DFT results

Compound & Symmetry & experiment & Theory & V/N [Å³ per atom] \\
\hline
Nb2O5 & P42/m & Nb2O5 (C2/c): volume = 11.91 Å³/atom (diffraction) & BEEF-vdW & 13.9 \\
Mg$_8$FeMo$_{15}$O$_{32}$ & #166 & - & r2SCAN+U & 12.0 \\
Hf$_4$Tl$_3$C$_2$ & #187 & - & DFT-r2SCAN & 18.9 \\
Zr$_4$Mn$_3$Fe$_3$Co$_2$ & #38 & - & DFT-r2SCAN & 15.3 \\
LaPt$_4$Hg & #216 & - & DFT (LDA) & 18.0 \\
Pd$_4$Al$_3$Sn & #4 & - & DFT-PBEsol & 15.2 \\
BaLa3Ac2Sb2Te4 & P4/mmm & - & r2SCAN+rVV10 & 36.7 \\
Zn$_2$W$_3$O$_8$ & #186 & - & DFT-r2SCAN & 11.1 \\
Cu$_2$ClF$_3$ & #36 & - & HSE06+D3 & 14.2 \\
(NO$_2$)$_8$(PBrF$_5$)(PF$_6$)$_7$ & #35 & - & HSE06+D3 & 13.1 \\
BaUSiO$_6$ & #84 & - & DFT-r2SCAN & 16.6 \\
CaMo$_2$S$_3$ & #2 & - & DFT-r2SCAN & 21.1 \\
NaSbS$_2$ & #148 & NaSbS2 (P-1): volume = 23.95 Å³/atom (diffraction) & DFT-HSE06 & 25.6 \\
Hf$_7$Ge$_8$ & #4 & - & DFT-PBEsol & 18.6 \\
NbSiSb & #129 & - & DFT-r2SCAN & 18.3 \\
TlAuSe$_2$ & #63 & - & DFT-r2SCAN & 33.0 \\
ordered In$_{0.875}$Al$_{0.125}$As & #5 & - & r2SCAN+rVV10 & 27.4 \\
Y$_4$N$_3$ & #166 & - & r2SCAN+rVV10 & 17.2 \\
Ac$_4$Si$_2$PO$_8$Cl & #11 & - & r2SCAN+rVV10 & 17.2 \\
ThOs$_2$P$_2$ & #15 & - & DFT-r2SCAN & 18.6 \\
Sc$_6$Hf$_4$C$_8$Bi & #10 & - & DFT-r2SCAN & 14.7 \\
Al$_4$SiC$_4$ & #121 & Al4SiC4 (P63mc): volume = 11.20 Å³/atom (298 K, diffraction) & DFT-r2SCAN & 11.5 \\
PtSO$_4$ & #84 & - & DFT-r2SCAN & 13.7 \\
Ta6CN2 & P-31m & - & DFT-r2SCAN & 13.4 \\